Within hybrid DFT (HSE06), BeFeSi (I4mm) is found to have an average volume per atom of 9 Å³ per atom.
Within r²SCAN+rVV10, triclinic C$_{18}$H$_{10}$F$_{2}$N$_{2}$O$_{4}$ (P$\bar{1}$) (at 2 GPa) is found to have an average volume per atom of 9 Å³ per atom. When C18H10F2N2O4 (P-1) at ambient pressure is measured, the volume is 10.92 Å³/atom (293 K, diffraction).
Within DFT-PBEsol, Zn2SiO4 (I-42d) (at 2.5 GPa) is found to have an average volume per atom of 11 Å³ per atom. When Zn2SiO4 (R-3) at ambient pressure is measured, the volume is 12.42 Å³/atom (diffraction).
rhombohedral Pb$_{2}$Sn$_{2}$MgS$_{5}$ (R3m) (at 6 GPa) was studied in PET-OMAD-S (machine-learned potential), where its average volume per atom equals 21 Å³ per atom.